DFT results

Within DFT-PBE, orthorhombic CsGeI2Br [Pmmm] is found to have a volume of 40.8 Å³/atom.
orthorhombic BiLa2Sb3 [Aem2] (-2% biaxial strain in the (001) plane) was studied in PET-MAD-S 1.6 (machine-learned potential), where its volume equals 30.6 Å³/atom.
cubic NbTaNa2S6 [Fm-3m] was studied in DFT-PBE, where its volume equals 22.6 Å³/atom.
monoclinic SnGeSiN4 [Cm] (+1% biaxial strain in the (001) plane) was studied in PET-OMat-S+D3(BJ) (machine-learned potential), where its volume equals 10.7 Å³/atom.
tetragonal ZnPb2Te3 [I4/mmm] (at 2 GPa) was studied in PET-MAD-S 1.6 (machine-learned potential), where its volume equals 30.3 Å³/atom.
Within SevenNet-l3i5 (machine-learned potential), sillimanite (Al2SiO5) [Pnma] is found to have a volume of 10.7 Å³/atom. In the lab, it shows a volume of 10.35 Å³/atom (diffraction).
monoclinic Pb5Se3Te2 [C2/m] (+1% biaxial strain in the (001) plane) was studied in PET-MAD-S 1.6 (machine-learned potential), where its volume equals 32.1 Å³/atom.
orthorhombic TaNbN2 [Imm2] was studied in PET-MAD-S 1.6 (machine-learned potential), where its volume equals 10.8 Å³/atom.